{"formula": "monoclinic Ge2SiN4", "sg": "Cc, #9", "xc": "DFT (PBE)", "lattice parameter along the a axis [Å]": 6.807, "b-axis lattice constant [Å]": 9.556, "lattice parameter c [Å]": 5.853, "density [g cm⁻³]": 4.912, "mean nearest-neighbour (NN) spacing [Å]": 1.799, "conventional unit cell angle β [°]": 125.4}
{"formula": "tetragonal MgGeSi2N4", "sg": "I-4, #82", "xc": "DFT (PBEsol)", "lattice parameter along the a axis [Å]": 4.828, "lattice parameter c [Å]": 7.810, "density [g cm⁻³]": 3.815, "mean nearest-neighbour (NN) spacing [Å]": 1.869}
{"formula": "monoclinic Sr3CoTa2O9", "sg": "C2, #5", "xc": "PBE+U", "lattice parameter along the a axis [Å]": 9.901, "b-axis lattice constant [Å]": 5.704, "lattice parameter c [Å]": 7.037, "conventional unit cell angle β [°]": 90.00}
{"formula": "Ti3NbN4", "sg": "I4/mmm", "xc": "DFT (PBE)", "lattice parameter along the a axis [Å]": 4.297, "lattice parameter c [Å]": 8.588, "density [g cm⁻³]": 6.126, "mean nearest-neighbour (NN) spacing [Å]": 2.132, "minimum first-shell coordination distance d_min of Ti [Å]": 2.107, "maximum first-shell bond length around titanium [Å]": 2.149}
{"formula": "rhombohedral CdPO3", "sg": "R3, #146", "case": "under uniaxial strain of +1.2% in the [0001] direction", "xc": "DFT (PBEsol)", "lattice parameter along the a axis [Å]": 5.573, "lattice parameter c [Å]": 18.64, "density [g cm⁻³]": 3.803, "mean nearest-neighbour (NN) spacing [Å]": 1.693, "minimum first-shell coordination distance d_min of O [Å]": 1.494, "maximum first-shell bond length around oxygen [Å]": 1.622}
{"formula": "CdInGaO4", "sg": "Imma", "case": "-2.25% biaxial strain in the (100) plane", "xc": "DFT (PBE)", "lattice parameter along the a axis [Å]": 6.429, "b-axis lattice constant [Å]": 6.352, "lattice parameter c [Å]": 8.847, "density [g cm⁻³]": 6.636, "mean nearest-neighbour (NN) spacing [Å]": 2.070, "minimum first-shell coordination distance d_min of Cd [Å]": 2.179}
{"formula": "rhombohedral SnGe3Te4", "sg": "R-3m, #166", "xc": "DFT (PBEsol)", "lattice parameter along the a axis [Å]": 4.237, "lattice parameter c [Å]": 41.70, "density [g cm⁻³]": 6.509, "mean nearest-neighbour (NN) spacing [Å]": 2.981, "minimum first-shell coordination distance d_min of Ge [Å]": 2.960, "maximum first-shell bond length around germanium [Å]": 2.965}
{"formula": "rhombohedral Cd5S2SeTe2", "sg": "R3m, #160", "case": "ε_biax = -2% in the (0001) plane", "xc": "DFT (PBEsol)", "lattice parameter along the a axis [Å]": 4.257, "lattice parameter c [Å]": 54.31, "density [g cm⁻³]": 5.613, "mean nearest-neighbour (NN) spacing [Å]": 2.612, "minimum first-shell coordination distance d_min of Cd [Å]": 2.522, "maximum first-shell bond length around cadmium [Å]": 2.807}
{"formula": "trigonal GaCI", "sg": "P-3m1, #164", "xc": "rev-vdW-DF2", "lattice parameter along the a axis [Å]": 3.532, "lattice parameter c [Å]": 11.05, "density [g cm⁻³]": 5.804, "mean nearest-neighbour (NN) spacing [Å]": 2.187}
{"formula": "monoclinic TaNbAl6", "sg": "C2/m, #12", "xc": "DFT (r2SCAN)", "lattice parameter along the a axis [Å]": 14.32, "b-axis lattice constant [Å]": 3.833, "lattice parameter c [Å]": 9.355, "density [g cm⁻³]": 5.774, "mean nearest-neighbour (NN) spacing [Å]": 2.708, "conventional unit cell angle β [°]": 102.4}
{"formula": "monoclinic SnSiO4", "sg": "P2, #3", "case": "under uniaxial strain of +0.75% in the [010] direction", "xc": "DFT (PBEsol)", "lattice parameter along the a axis [Å]": 5.748, "b-axis lattice constant [Å]": 5.022, "lattice parameter c [Å]": 9.307, "density [g cm⁻³]": 3.910, "mean nearest-neighbour (NN) spacing [Å]": 1.716, "minimum first-shell coordination distance d_min of Sn [Å]": 1.929}
{"formula": "monoclinic LuSbPNF2", "sg": "Pm, #6", "case": "ε_biax = +2.4% in the (010) plane", "xc": "DFT (PBE)", "lattice parameter along the a axis [Å]": 7.251, "b-axis lattice constant [Å]": 3.730, "lattice parameter c [Å]": 8.510, "density [g cm⁻³]": 5.530, "mean nearest-neighbour (NN) spacing [Å]": 2.167, "minimum first-shell coordination distance d_min of Lu [Å]": 2.018}
{"formula": "monoclinic B2NP", "sg": "Cm, #8", "xc": "DFT (PBE)", "lattice parameter along the a axis [Å]": 5.812, "b-axis lattice constant [Å]": 2.762, "lattice parameter c [Å]": 4.982, "density [g cm⁻³]": 2.824, "mean nearest-neighbour (NN) spacing [Å]": 1.620, "conventional unit cell angle β [°]": 101.6}
{"formula": "cubic spinel Ge3N4", "xc": "DFT (PBEsol)", "lattice parameter along the a axis [Å]": 8.248, "density [g cm⁻³]": 6.484, "mean nearest-neighbour (NN) spacing [Å]": 1.930, "experimental value": "a = 8.213 Å (γ, spinel), density 6.57 g/cm³ (γ, spinel)"}
{"formula": "monoclinic Gd3OSF5", "sg": "Pm, #6", "xc": "PBE+U", "lattice parameter along the a axis [Å]": 9.550, "b-axis lattice constant [Å]": 3.754, "lattice parameter c [Å]": 9.612, "conventional unit cell angle β [°]": 119.4}
{"formula": "trigonal In2GaAlP4", "sg": "P3m1, #156", "case": "ordered, space group P3m1, 20% unlike pairs", "xc": "DFT (PBE)", "lattice parameter along the a axis [Å]": 4.039, "lattice parameter c [Å]": 13.33, "density [g cm⁻³]": 3.969, "mean nearest-neighbour (NN) spacing [Å]": 2.448}
{"formula": "AgCuCl2", "sg": "R3m", "case": "at 6 GPa", "xc": "DFT (PBE)", "lattice parameter along the a axis [Å]": 3.571, "lattice parameter c [Å]": 21.64, "density [g cm⁻³]": 5.051, "mean nearest-neighbour (NN) spacing [Å]": 2.274, "minimum first-shell coordination distance d_min of Ag [Å]": 2.425, "maximum first-shell bond length around silver [Å]": 2.591}
{"formula": "tetragonal MnCo3Fe8O16", "sg": "P-4m2, #115", "xc": "PBE+U", "lattice parameter along the a axis [Å]": 6.041, "lattice parameter c [Å]": 8.549}
{"formula": "tetragonal TiVFe2", "sg": "P4/mmm, #123", "case": "ε_biax = +1% in the (001) plane", "xc": "DFT (PBEsol)", "lattice parameter along the a axis [Å]": 2.893, "lattice parameter c [Å]": 5.732, "density [g cm⁻³]": 7.284, "mean nearest-neighbour (NN) spacing [Å]": 2.483, "minimum first-shell coordination distance d_min of Fe [Å]": 2.467, "maximum first-shell bond length around iron [Å]": 2.976}
{"formula": "Pt6PbSb", "sg": "P4/mmm", "xc": "DFT (PBE)", "lattice parameter along the a axis [Å]": 4.117, "lattice parameter c [Å]": 8.170, "density [g cm⁻³]": 17.98, "mean nearest-neighbour (NN) spacing [Å]": 2.872, "minimum first-shell coordination distance d_min of Pt [Å]": 2.859, "maximum first-shell bond length around platinum [Å]": 2.941}
{"formula": "hexagonal EuFeCo3C", "sg": "P6/mmm, #191", "xc": "PBE+U", "lattice parameter along the a axis [Å]": 5.166, "lattice parameter c [Å]": 6.607}
{"formula": "ferberite (FeWO4)", "xc": "DFT (PBEsol)", "lattice parameter along the a axis [Å]": 4.648, "b-axis lattice constant [Å]": 5.660, "lattice parameter c [Å]": 4.931, "density [g cm⁻³]": 7.776, "mean nearest-neighbour (NN) spacing [Å]": 1.896, "conventional unit cell angle β [°]": 90.42, "experimental value": "a = 4.742, b = 5.716, c = 4.971 Å (single crystal, 300 K, single-crystal XRD, on the paper's own axes), density 7.517 g/cm³ (ferberite, 298 K)"}
{"formula": "rhombohedral CuZn", "sg": "R-3m, #166", "xc": "DFT (PBEsol)", "lattice parameter along the a axis [Å]": 2.620, "lattice parameter c [Å]": 12.47, "density [g cm⁻³]": 8.665, "mean nearest-neighbour (NN) spacing [Å]": 2.571, "minimum first-shell coordination distance d_min of Zn [Å]": 2.571, "maximum first-shell bond length around zinc [Å]": 2.620, "experimental value": "CuZn (zhanghengite, Pm-3m): density 8.32 g/cm³ (calculated from X-ray cell)"}
{"formula": "cubic Y3TlZnP4", "sg": "P-43m, #215", "case": "under uniaxial strain of +0.8% in the [111] direction", "xc": "DFT (PBE)", "lattice parameter along the a axis [Å]": 6.482, "density [g cm⁻³]": 4.027, "mean nearest-neighbour (NN) spacing [Å]": 2.638, "minimum first-shell coordination distance d_min of Zn [Å]": 2.495, "maximum first-shell bond length around zinc [Å]": 2.497, "average strain perpendicular to the loading direction [%]": -0.335}
{"formula": "rutile GeO2", "sg": "P42/mnm", "case": "+1% biaxial strain in the (001) plane", "xc": "DFT (PBE)", "lattice parameter along the a axis [Å]": 4.531, "lattice parameter c [Å]": 2.891, "density [g cm⁻³]": 5.854, "mean nearest-neighbour (NN) spacing [Å]": 1.898, "minimum first-shell coordination distance d_min of Ge [Å]": 1.898, "maximum first-shell bond length around germanium [Å]": 1.973, "experimental value": "unstrained GeO2 (rutile, P42/mnm): a = 4.395, c = 2.859 Å; unstrained GeO2 (tetragonal, P42/mnm): density 6.24 g/cm³"}
{"formula": "W2Rh2C", "sg": "R-3m", "xc": "DFT (PBEsol)", "lattice parameter along the a axis [Å]": 2.843, "lattice parameter c [Å]": 27.52, "density [g cm⁻³]": 15.14, "mean nearest-neighbour (NN) spacing [Å]": 2.341, "minimum first-shell coordination distance d_min of C [Å]": 2.125, "maximum first-shell bond length around carbon [Å]": 2.125}
{"formula": "orthorhombic Ba4Ti3O10", "sg": "Cmce, #64", "case": "under uniaxial strain of -2.25% in the [010] direction", "xc": "DFT (PBEsol)", "lattice parameter along the a axis [Å]": 5.656, "b-axis lattice constant [Å]": 5.524, "lattice parameter c [Å]": 29.37, "density [g cm⁻³]": 6.174, "mean nearest-neighbour (NN) spacing [Å]": 2.144, "minimum first-shell coordination distance d_min of Ba [Å]": 2.734}
{"formula": "monoclinic W4Se5Te3", "sg": "Cm, #8", "case": "ε_biax = +1.6% in the (100) plane", "xc": "PBE+D3(BJ)", "lattice parameter along the a axis [Å]": 26.89, "b-axis lattice constant [Å]": 3.413, "lattice parameter c [Å]": 5.906, "density [g cm⁻³]": 9.501, "mean nearest-neighbour (NN) spacing [Å]": 2.593, "minimum first-shell coordination distance d_min of Se [Å]": 2.536}
{"formula": "BaLaSn2O6", "sg": "R32", "case": "at 12 GPa", "xc": "DFT (PBE)", "lattice parameter along the a axis [Å]": 5.871, "lattice parameter c [Å]": 14.05, "density [g cm⁻³]": 7.242, "mean nearest-neighbour (NN) spacing [Å]": 2.183, "minimum first-shell coordination distance d_min of Ba [Å]": 2.613, "maximum first-shell bond length around barium [Å]": 2.613}
{"formula": "PdNiIn3", "sg": "P3m1", "case": "+1.5% uniaxial strain along [0001]", "xc": "DFT (PBEsol)", "lattice parameter along the a axis [Å]": 4.422, "lattice parameter c [Å]": 5.507, "density [g cm⁻³]": 9.075, "mean nearest-neighbour (NN) spacing [Å]": 2.697, "minimum first-shell coordination distance d_min of In [Å]": 2.637, "maximum first-shell bond length around indium [Å]": 3.312}
{"formula": "monoclinic PdPtGe", "sg": "Pm, #6", "xc": "DFT (PBE)", "lattice parameter along the a axis [Å]": 6.742, "b-axis lattice constant [Å]": 3.536, "lattice parameter c [Å]": 6.781, "density [g cm⁻³]": 13.27, "mean nearest-neighbour (NN) spacing [Å]": 2.539, "conventional unit cell angle β [°]": 119.7}
{"formula": "monoclinic AlScTa2O8", "sg": "P2, #3", "case": "under uniaxial strain of +1% in the [001] direction", "xc": "DFT (PBEsol)", "lattice parameter along the a axis [Å]": 4.635, "b-axis lattice constant [Å]": 5.578, "lattice parameter c [Å]": 5.048, "density [g cm⁻³]": 7.149, "mean nearest-neighbour (NN) spacing [Å]": 1.932, "minimum first-shell coordination distance d_min of Sc [Å]": 2.042}